DFT results

TiGeO4 (#113) | DFT (LDA) | electron effective mass: 1.34 electron masses
Ba2TiPbO6 (I4/m), on the lattice of Ba2ZrPbO6 | optB88-vdW | calculated smallest direct gap: 0.430 eV
MgBaLi2P2O8 (#164) | DFT (PBEsol) (remark: doubtful) | hole mass (harmonic mean over directions): 2.330 m_e
palladium nickel silicide PdNi3Si4 (#6), -1% uniaxial strain along [100] | GFN1-xTB (tight binding) (remark: doubtful: it relaxed to a cell whose proportions differ from the given one's by over 8%) | volume: 14.4 Å³ per atom
ordered In0.2Sc0.6Al0.2N (#8) | PET-OMAD-S (machine-learned potential) | lowest optical phonon at the zone centre (negative if imaginary): 143.8 cm⁻¹
gold iron vanadium oxide AuFeV2O7 (#5), +1% biaxial strain in the (001) plane | DFT (PBE) | largest spin moment on one atom: 3.924 μB | energy relative to the unstrained cell: 0.662 meV/atom | mean in-plane stress, positive in tension: 1.026 GPa
Pd2NiSn intermetallic (#59), on the lattice of Ag2NiSn | DFT (PBE) (remark: doubtful) | density of states within about 0.2 eV of the Fermi level: 0.666 states/eV per atom
iridium telluride IrTe2 (#164) | r2SCAN+rVV10 | calculated band gap: 0.00 eV; vs experiment: IrTe2 (C2/m): band gap 0 eV (a metal, no gap)
argutite (GeO2) | MACE-MPA-0 (machine-learned potential) | elastic constant C44: 138.6 GPa | Poisson's ratio (Hill average): 0.238 | longitudinal speed of sound in a polycrystal: 7.955 km/s | transverse speed of sound in a polycrystal: 4.666 km/s | elastic Debye temperature: 721.5 K; vs experiment: C44 161.5 GPa (single crystal, ultrasonics), Poisson's ratio 0.26 (tetragonal, isotropic average), longitudinal speed of sound 8.56 km/s (rutile, 293 K, Hill average of single-crystal elastic constants, ultrasonic pulse), transverse speed of sound 4.9 km/s (rutile, 298 K), Debye temperature 773.3 K (rutile, 293 K, from elastic constants, Hill average of single-crystal elastic constants, ultrasonic pulse)
SiGe (P-6m2) | DFT (r2SCAN) | calculated smallest direct gap: 0.796 eV
Zn2EuPAs (#156), +3.6% shear strain between [11-20] and [1-100] | DFT (PBE) | mean distance to the nearest neighbour: 2.585 Å | shortest distance from As to its first shell of neighbours: 2.511 Å | longest distance from As to its first shell of neighbours: 2.630 Å
Zr3CN (#161) | PET-OMat-S (machine-learned potential) | volume: 15.0 Å³ per atom